Compound  Space group  System  Method  Remark  Result  lab value
half-Heusler TiPtGe  F-43m  +0.8% uniaxial strain along [001]  r2SCANh  -  calculated bandgap 1.61 eV  -
WHfCAl  R3m, #160  -  DFT-PBE  -  θ_D^el 340.7 K  -
NbMo2  P-3m1, #164  +1.2% biaxial strain parallel to (0001)  DFT-r2SCAN  -  density of states within about 0.2 eV of the Fermi energy 0.521 states/eV per atom; mean in-plane normal stress in the tension-positive convention 3.665 GPa  -
GaGeSbTe4  I-4m2, #119  -  HSE03  -  calculated bandgap 0.00 eV  -
HfZrSi3  Cc  -3.6% biaxial strain in the (001) plane  DFT-PBEsol  -  density of states within about 0.2 eV of the Fermi energy 0.456 states/eV per atom  -
SiGe  Cm  +1.6% biaxial strain in the (010) plane  MACE-MPA-0 (machine-learned potential)  -  mean atomic volume 22.2 Å3/atom  -
CoGa3  P42/mnm  -1.5% uniaxial strain along [001]  DFT-r2SCAN  doubtful: the average over energy may be far from the value at the Fermi level itself, and can even change the other way  density of states within about 0.4 eV of the Fermi energy 0.298 states/eV per atom  -
GeBiSb3Se7  P3m1, #156  -  DFT (LDA)  -  minimum optical phonon frequency ω_min at the Γ point (imaginary modes negative) 21.58 cm-1  -
FeNiBr4  -  2D sheet  DFT-PBEsol  doubtful  work function Φ 5.32 eV  -
LaCd4  I4/mmm, #139  -  DFT-PBEsol  -  density of states within about 0.2 eV of the Fermi energy 0.739 states/eV per atom  -
AgCuS2  P21/c  -  PBE+D3  -  density of states within about 0.2 eV of the Fermi energy 0.395 states/eV per atom  -
aluminium phosphate tridymite  P63mc, #186  -2.4% biaxial strain parallel to (0001)  DFT-PBE  -  electron effective mass m* 0.61 m₀  -
Sc3InAl2N6  C2, #5  -  DFT (LDA)  -  electron effective mass m* 0.47 m₀  -
Pb4GeSn3  P2  +1% uniaxial strain along [001]  DFT-r2SCAN  -  mean atomic volume 36.9 Å3/atom  -
MnCo2  P-3m1, #164  +1% uniaxial strain parallel to [1-100]  MEAM (force field)  -  E_strain 0.689 meV/atom; uniaxial stress σ (positive in tension) 1.940 GPa  -
Mg2SSe  R3m, #160  -  PET-OMat-S (machine-learned potential)  -  energy relative to the P-4m2 ordering 2.537 meV/atom  -
Rb2Sn2O3  R-3m, #166  +0.5% biaxial strain parallel to (0001)  DFT-PBE  -  mean atomic volume 24.8 Å3/atom  unstrained Rb2Sn2O3 (R-3m): volume = 23.07 Å³/atom (diffraction)
Sr2HfZrO6  Fm-3m, #225  -  DFT-PBEsol  doubtful  hole eff. mass (directional harmonic avg.) 1.250 m₀  -
BaSrZrSnO6  P42/mmc  -  rigid-ion Morse (force field)  -  mean atomic volume 14.2 Å3/atom  -
Au2NaClBr2  P3m1  -  DFT-PBE  -  mean atomic volume 24.5 Å3/atom  -
AgIn  P-3m1, #164  -  DFT-r2SCAN  -  a-axis lattice constant 3.200 Å; cell length c 9.589 Å; mass density 8.698 g/cm3; mean nearest-neighbor separation 2.915 Å; minimum first-shell distance around Ag 2.846 Å; distance from Ag to its farthest first-shell neighbor 3.200 Å  -
Ti2N2O  Cmc21  -  MACE-MPA-0 (machine-learned potential)  -  bulk elastic modulus 70 GPa  -
HgCdSTe  R3m, #160  -  DFT-PBE  -  mean atomic volume 31.1 Å3/atom  -
TiSn2Se6  C2/m, #12  -0.5% uniaxial strain parallel to [010]  PBE+D3(BJ)  -  a-axis lattice constant 13.42 Å; lattice constant b 3.714 Å; cell length c 8.794 Å; mass density 5.863 g/cm3; mean nearest-neighbor separation 2.636 Å; minimum first-shell distance around Ti 2.581 Å  -